First-principles data

SrZrC2I2 (space group Cm); DFT-LDA; average volume per atom 23.1 Å3/atom
ZnAl7 (space group P4/mmm); DFT (PBEsol); average volume per atom 16.0 Å3/atom
willemite-II silicon nitride; r2SCAN meta-GGA; average volume per atom 9.6 Å3/atom; vs measured: Si3N4 (P63/m): volume 10.39 Å³/atom (200 K, diffraction)
Hf2SnSiO8 (space group P-1), +0.5% isotropic strain within the (010) plane; PET-OMat-S+D3(BJ) (machine-learned potential); average volume per atom 11.3 Å3/atom
Mg2ZrTiS6 (space group R3); PET-OMat-S (machine-learned potential); average volume per atom 20.4 Å3/atom
silica (space group P1); DFT (PBE); average volume per atom 17.4 Å3/atom; vs measured: volume 14.74 Å³/atom (diffraction)
Y3Fe6Al2 (space group Im-3m); DFT (PBE); average volume per atom 16.6 Å3/atom
ordered CdSe0.5Te0.5 (space group P3m1), at 8 GPa; MACE-MPA-0 (machine-learned potential); average volume per atom 28.7 Å3/atom
wurtzite Si0.5Ge0.5, uniaxially strained by +2% along [1-100]; PW91; average volume per atom 22.4 Å3/atom
FeCo2Ni4Au (space group Pmm2), +2% biaxial strain in the (100) plane; MACE-MPA-0 (machine-learned potential); average volume per atom 12.2 Å3/atom
GeGa2Te4 (space group R-3m), uniaxially strained by +1.5% along [0001]; rev-vdW-DF2; average volume per atom 27.3 Å3/atom
Ru3Pt (space group Imm2); DFT (PBE); average volume per atom 14.3 Å3/atom
InGa2AlSe4 (space group P3m1), +2% isotropic strain within the (0001) plane; PET-MAD-S 1.6+D3(BJ) (machine-learned potential); average volume per atom 26.3 Å3/atom
Hf4CN2 (space group Cmme), at 10 GPa; DFT (PBEsol); average volume per atom 12.7 Å3/atom
K2NaScF6 (space group P4/mmm), -0.8% isotropic strain within the (110) plane; PET-OMat-S (machine-learned potential); average volume per atom 15.9 Å3/atom; vs measured: unstrained K2NaScF6 (Fm-3m): volume 15.20 Å³/atom (diffraction)
Al4P3As (space group Pm); DFT (PBEsol); average volume per atom 21.0 Å3/atom
LiMg2Zn (space group Fm-3m); DFT (PBE); average volume per atom 18.1 Å3/atom
ScMn6Sn6 (space group P6/mmm); DFT (PBE); average volume per atom 17.4 Å3/atom
NaNdS2 (space group R-3m), +1% isotropic strain within the (0001) plane; DFT (PBE); average volume per atom 24.8 Å3/atom
La2ScAlO6 (space group I4/m); DFT (PBEsol); average volume per atom 11.9 Å3/atom
WMoS2Se2 (space group P3m1), -1% isotropic strain within the (0001) plane; GFN1-xTB (tight binding); average volume per atom 17.8 Å3/atom
AlBNAs (space group P3m1); DFT-LDA; average volume per atom 13.5 Å3/atom
Pb3C2Ge (space group P63mc); PET-OMat-S (machine-learned potential); average volume per atom 23.5 Å3/atom
SrZnSi3 (space group I4mm); DFT (PBE); average volume per atom 19.6 Å3/atom